Au₃Pd₂Pt₂Rh [P2/m] by DFT (PBE) → atomic volume 16 A^3/atom
Au₂O₃ [Fdd2] by PET-MAD-S 1.6 (machine-learned potential) → atomic volume 13 A^3/atom [experimental value: volume = 12.95 Å³/atom (diffraction)]
AlNTi₃ [Pm3̄m], 1.5 GPa by SevenNet-0 (machine-learned potential) → atomic volume 14 A^3/atom
O₄SiZr [I4₁/amd] by DFT (PBEsol) → atomic volume 11 A^3/atom [experimental value: volume = 10.90 Å³/atom (diffraction)]
AsBrPbSr [Pmm2], 1.5 GPa by PBE+D3 (remark: doubtful: it relaxed to a cell whose proportions differ from the given one's by over 8%) → atomic volume 40 A^3/atom
CdMgSe₄Zn₂ [P3m1] by MACE-MPA-0 (machine-learned potential) → atomic volume 26 A^3/atom
Pt2GeSi [Pmc21], +1% biaxial strain in the (001) plane by DFT (PBEsol) → atomic volume 16 A^3/atom
TiTa3C4 [P3m1] by PET-OMat-S (machine-learned potential) → atomic volume 14 A^3/atom
WC-type NNb, 2.5 GPa by DFT-LDA → atomic volume 10 A^3/atom [experimental value: NNb (P-6m2) at ambient pressure: volume = 10.44 Å³/atom (diffraction)]
RuNiGe2 [P21] by DFT (PBEsol) → atomic volume 13 A^3/atom
orthorhombic CW₂ by MACE-MPA-0 (machine-learned potential) → atomic volume 13 A^3/atom
HfO₆SnZn₂ [P2₁/c], (010)-plane biaxial strain: +3% by MACE-MPA-0 (machine-learned potential) → atomic volume 12 A^3/atom
Ge4SSe3 [P-1] by rev-vdW-DF2 → atomic volume 23 A^3/atom
InLu₂N₃ [Immm] by DFT (PBE) → atomic volume 13 A^3/atom
O₂Si [Ima2], 16 GPa by Vashishta (force field) → atomic volume 10 A^3/atom [experimental value: O2Si (P3221) at ambient pressure: volume = 12.56 Å³/atom (diffraction)]
t-HfO₂, 8 GPa by PET-MAD-S 1.6 (machine-learned potential) → atomic volume 11 A^3/atom [experimental value: HfO2 (P21/c) at ambient pressure: volume = 11.53 Å³/atom (diffraction)]
SiGe [P63/mmc], -1.2% uniaxial strain along [11-20] by DFT (PBEsol) → atomic volume 21 A^3/atom
Janus SnSSe [P3m1] by PBE+D3(BJ) → atomic volume 24 A^3/atom
CGeSi₁₀ [Cm] by GFN1-xTB (tight binding) → atomic volume 20 A^3/atom
Al₄As₃P [Cm], ordered Cm structure with 42% unlike-atom pairs by PET-OMAD-S (machine-learned potential) → atomic volume 22 A^3/atom
NbS₂Te₂W [P3m1], -3% strain applied along the [112̄0] axis by PBE+D3(BJ) → atomic volume 21 A^3/atom
BiO₃Ru [R3m] by DFT (PBE) → atomic volume 13 A^3/atom
L12 Au₃Pt, -0.5% strain applied along the [111] axis by DFT (PBEsol) → atomic volume 17 A^3/atom
SrTi2ZrO6 [P4/mmm], at 4 GPa by DFT (r2SCAN) → atomic volume 11 A^3/atom
C₂MoZr [P4/mmm] by DFT (r2SCAN) → atomic volume 12 A^3/atom
AlFeO₃ [R32] by rigid-ion Morse (force field) (remark: not the ground state) → atomic volume 9 A^3/atom [experimental value: AlFeO3 (Pna21): volume = 9.85 Å³/atom (298 K, diffraction)]
SSe₃Sn₂ [P2/m], (001)-plane biaxial strain: +2.4% by PBE+D3(BJ) → atomic volume 25 A^3/atom
cubic double perovskite Ba₂NbO₆Y, (110)-plane biaxial strain: -0.75% by DFT (PBE) → atomic volume 15 A^3/atom [experimental value: unstrained Ba2NbO6Y (Fm-3m): volume = 14.99 Å³/atom (diffraction)]
Ba₄CaO₁₅Zr₅ [Cmmm] by rigid-ion Morse (force field) → atomic volume 15 A^3/atom
AlCV₂ MAX phase, 3 GPa by DFT (r2SCAN) → atomic volume 12 A^3/atom
PbSiSn₂ [R3m], -2% strain applied along the [0001] axis by MACE-MPA-0 (machine-learned potential) → atomic volume 33 A^3/atom
SiSn [Pmma] by PET-MAD-S 1.6 (machine-learned potential) → atomic volume 27 A^3/atom